DFT results

* cubic SiV₃: PBE lattice constant a 4.702 Å, density 5.778 g/cm³, mean distance to the nearest neighbour 2.421 Å, shortest distance from V to its first shell of neighbours 2.351 Å, longest distance from V to its first shell of neighbours 2.880 Å; vs experiment: a = 4.712 Å, density = 5.7 g/cm³ (A15)
* As₂Cu₄Sr [R3̄m]: r2SCAN lattice constant a 4.161 Å, lattice constant c 23.61 Å, density 6.918 g/cm³, mean distance to the nearest neighbour 2.541 Å, shortest distance from As to its first shell of neighbours 2.433 Å, longest distance from As to its first shell of neighbours 3.143 Å; vs experiment: a = 4.203, c = 23.452 Å (diffraction)
* calcite-type VBO3 [R-3c], spins alternating (0001) planes: PBE lattice constant a 4.637 Å, lattice constant c 14.68 Å, density 3.999 g/cm³, mean distance to the nearest neighbour 1.515 Å; vs experiment: VBO3 (R-3c): a = 4.573, c = 14.32 Å (diffraction)
* GeSc₂Si [Amm2], -0.5% biaxial strain in the (001) plane: PBEsol lattice constant a 3.668 Å, lattice constant b 3.945 Å, lattice constant c 9.928 Å, density 4.407 g/cm³, mean distance to the nearest neighbour 2.619 Å, shortest distance from Sc to its first shell of neighbours 2.729 Å
* CaS₃ [Pmm2]: PBEsol (remark: doubtful: the k-mesh, or the interpolation on it, may be too coarse) lattice constant a 4.177 Å, lattice constant b 5.142 Å, lattice constant c 3.886 Å, density 2.711 g/cm³, mean distance to the nearest neighbour 2.469 Å, shortest distance from Ca to its first shell of neighbours 2.798 Å
* Fe₅Ni₃Pt₂ [P4/mmm], -0.5% biaxial strain in the (001) plane: PBEsol lattice constant a 2.579 Å, lattice constant c 17.84 Å, density 11.84 g/cm³, mean distance to the nearest neighbour 2.512 Å, shortest distance from Pt to its first shell of neighbours 2.579 Å, longest distance from Pt to its first shell of neighbours 2.656 Å
* B₂O₃ [R3̄c], +2% biaxial strain in the (0001) plane: r2SCAN+rVV10 lattice constant a 4.447 Å, lattice constant c 17.57 Å, density 2.306 g/cm³, mean distance to the nearest neighbour 1.375 Å, shortest distance from B to its first shell of neighbours 1.375 Å, longest distance from B to its first shell of neighbours 1.375 Å; vs experiment: unstrained B2O3 (amorphous): density = 1.84 g/cm³ (glass, relative density)
* BiSb₃Se₂Te₄, two-dimensional crystal: PBE lattice constant a 4.257 Å, lattice constant b 7.387 Å, mean distance to the nearest neighbour 3.000 Å, height between the outermost atoms 7.165 Å
* AgCu₃O₂ [Cmce], -1% uniaxial strain along [100]: PBEsol lattice constant a 5.674 Å, lattice constant c 8.489 Å, density 6.622 g/cm³, mean distance to the nearest neighbour 1.874 Å, shortest distance from Cu to its first shell of neighbours 1.818 Å, longest distance from Cu to its first shell of neighbours 1.818 Å
* CdI₃K [Pm3̄m]: r2SCAN lattice constant a 5.941 Å, density 4.214 g/cm³, mean distance to the nearest neighbour 3.217 Å, shortest distance from Cd to its first shell of neighbours 2.971 Å, longest distance from Cd to its first shell of neighbours 2.971 Å
* Ge₇Si₅ [R3]: r2SCAN lattice constant a 6.790 Å, lattice constant c 19.43 Å, density 4.166 g/cm³, mean distance to the nearest neighbour 2.388 Å
* BeSeTeZn [P3m1]: PBE lattice constant a 4.022 Å, lattice constant c 6.615 Å, density 5.035 g/cm³, mean distance to the nearest neighbour 2.359 Å, shortest distance from Be to its first shell of neighbours 2.243 Å, longest distance from Be to its first shell of neighbours 2.467 Å